Calculated properties

compound & symmetry & case & functional & remark & result & experiment \\
\hline
wurtzite InN & P63mc & -1% uniaxial strain along [0001] & GGA-PBEsol & - & unit-cell edge length a 3.551 Å; lattice parameter c 5.664 Å; D$_{calc}$ 6.919 g/cm^3; average distance from each atom to its closest neighbor 2.157 Å; shortest In–X distance (X in the first shell) 2.157 Å; maximum first-shell bond length around indium 2.162 Å & InN (hexagonal, P63mc): a = 3.548 Å (unstrained); unstrained InN (hexagonal, P63mc): density 6.89 g/cm³ \\
rocksalt BaSe & - & -1.5% biaxial strain in the (001) plane & GGA-PBEsol & - & D$_{calc}$ 5.230 g/cm^3; average distance from each atom to its closest neighbor 3.229 Å; shortest Se–X distance (X in the first shell) 3.229 Å; maximum first-shell bond length around selenium 3.292 Å; strain along the (001) plane normal 0.421 % & unstrained BaSe (B1, Fm-3m): density 5.02 g/cm³ \\
GePbC2 & P-4m2 & - & PBEsol+D3(BJ) & - & directionally averaged hole effective mass (harmonic mean) 0.150 m₀ & - \\
Si$_{2}$GeSn & Pmm2, no. 25 & +1.5% biaxial strain in the (001) plane & GFN1-xTB (tight binding) & - & atomic volume 24.9 Å3/atom & - \\
B$_{2}$NAs & P$\bar{4}$m2, no. 115 & - & GGA-PBEsol & - & K$_{0}$ 206 GPa & - \\
TiLi2Al & Fm-3m & - & optB88-vdW & - & formation energy per atom 0.04 eV/atom & - \\
Mo-Al compound MoAl$_{2}$ & P6/mmm, no. 191 & - & PET-OMat-S (machine-learned potential) & - & atomic volume 15.2 Å3/atom & - \\
Ge$_{2}$Si & I4$_{1}$/amd, no. 141 & - & LDA & - & atomic volume 21.4 Å3/atom & - \\
K$_{4}$HCl$_{3}$ & Pm$\bar{3}$m, no. 221 & - & PET-OMAD-S (machine-learned potential) & - & formation energy per atom -1.53 eV/atom & - \\
ZrMoN & P3m1 & - & LDA & - & atomic volume 13.6 Å3/atom & - \\
hexagonal close-packed Li & - & +3% uniaxial strain along [0001], other dimensions held & GGA-PBE & - & density of electronic states g(E) within roughly 0.2 eV on either side of the Fermi level 0.482 states/eV per atom; average Fermi velocity 7.920 10⁵ m/s; free-carrier plasma energy averaged over all directions 6.553 eV; bare in-plane plasma frequency ω$_{p}$,ab 6.647 eV; c-axis Drude plasma frequency 6.361 eV; ρ$_{0λ}$ averaged over transport directions 9.750 10⁻¹⁶ Ω m² & unstrained Li (Im-3m): plasma energy 6.4 eV (by fitting optical data), plasma energy 6.4 eV (Drude fit to optical data) \\
Sc-Au compound ScAu$_{4}$ & I4/m, no. 87 & - & LDA & - & atomic volume 16.9 Å3/atom & - \\
Nb$_{3}$CN$_{2}$ & I4/mmm, no. 139 & - & PET-OMat-S (machine-learned potential) & without LO-TO splitting & highest phonon wavenumber at q = 0 (without LO–TO splitting) 659 cm-1 & - \\
α-Mg & - & at 0.5 GPa & MEAM (force field) & without LO-TO splitting & highest phonon wavenumber at q = 0 (without LO–TO splitting) 254 cm-1 & Mg (hcp, P63/mmc) at ambient pressure: highest zone-centre phonon 7.23 THz, or 241 cm⁻¹ (290 K, Γ3+ mode, from force-constant fit to measured phonon data) \\
Li2O & Fm-3m & - & PET-MAD-S 1.6+D3(BJ) (machine-learned potential) & - & atomic volume 7.7 Å3/atom & volume 8.22 Å³/atom (diffraction) \\
GeSiC2 & P-4m2 & - & PBEsol+D3(BJ) & - & calculated energy band gap 1.36 eV & - \\
Ba-Ag-Bi compound BaAgBi & P6$_{3}$/mmc, no. 194 & - & GGA-PBEsol & - & shear modulus (VRH average) 24.41 GPa; Young's modulus (Voigt–Reuss–Hill average) 60.75 GPa; elastic stiffness c11 93.14 GPa; elastic stiffness c12 36.53 GPa; elastic stiffness c13 21.23 GPa; elastic stiffness c33 43.87 GPa & - \\
titanium aluminum nitride (TiAlN$_{2}$) & P$\bar{4}$m2, no. 115 & - & optB88-vdW & doubtful: it includes the strain energy of another functional's geometry & formation energy per atom -1.42 eV/atom & - \\
merenskyite (PdTe$_{2}$) & - & - & r²SCAN & without LO-TO splitting & highest phonon wavenumber at q = 0 (without LO–TO splitting) 180 cm-1 & - \\
TiAl3 & P4/mmm & on the lattice of CoAl3 & WC & - & density of electronic states g(E) within roughly 0.2 eV on either side of the Fermi level 0.720 states/eV per atom & - \\
Y-Zn compound YZn & R$\bar{3}$m, no. 166 & - & optB88-vdW & - & density of electronic states g(E) within roughly 0.4 eV on either side of the Fermi level 0.922 states/eV per atom & - \\
YPtSb & F-43m & - & PET-OMAD-S (machine-learned potential) & without LO-TO splitting & highest phonon wavenumber at q = 0 (without LO–TO splitting) 185 cm-1 & - \\
lead titanium oxide (PbTiO$_{3}$) & P4mm, no. 99 & at 12 GPa & MACE-MPA-0 (machine-learned potential) & - & atomic volume 11.9 Å3/atom & PbTiO3 (P4mm) at ambient pressure: volume 12.67 Å³/atom (158 K, diffraction) \\
C15 V$_{2}$Ta & - & at 4 GPa & GGA-PBE & - & atomic volume 14.9 Å3/atom & V2Ta (Fd-3m) at ambient pressure: volume 15.29 Å³/atom (diffraction) \\